First-principles data

TM predicts that orthorhombic ScNi2In (Immm) has an average DOS within approximately ±0.4 eV of the Fermi level of 0.677 states/eV per atom.
When AgGaSe2 (I-42d) at ambient pressure is measured, the highest zone-centre phonon is 254.8 cm⁻¹ (Raman scattering). HSE06 gives chalcopyrite AgGaSe2 (at 6 GPa) (remark: without LO-TO splitting) a highest optical phonon frequency at Γ of 279 cm⁻¹.